DFT results

Within r²SCAN, tetragonal double perovskite barium yttrium tantalate is found to have a V/N of 15 A^3/atom.
the Y-Ni-Os compound YNiOs (Imma) was studied in r²SCAN, where its V/N equals 17 A^3/atom.
Within r²SCAN, tantalum gallium silicide (Ta₅Ga₂Si) (I4/mcm) is found to have a V/N of 16 A^3/atom.
AuCu3-type YSn3 (Pm-3m) was studied in r²SCAN, where its V/N equals 26 A^3/atom.
the Ni-Ag-Bi compound NiAgBi₂ (P3̄m1) was studied in r²SCAN, where its V/N equals 23 A^3/atom.
barium niobium oxide (Ba₂Nb₅O₉) (P4/mmm) was studied in r²SCAN, where its V/N equals 13 A^3/atom. Experimentally, it has a volume of 13.29 Å³/atom (diffraction).
Within r²SCAN, zinc titanium nitride (ZnTi₄N₃) (P6₃/mmc) is found to have a V/N of 11 A^3/atom.
Ga2SbAs (I-42d) was studied in r²SCAN+rVV10, where its V/N equals 25 A^3/atom.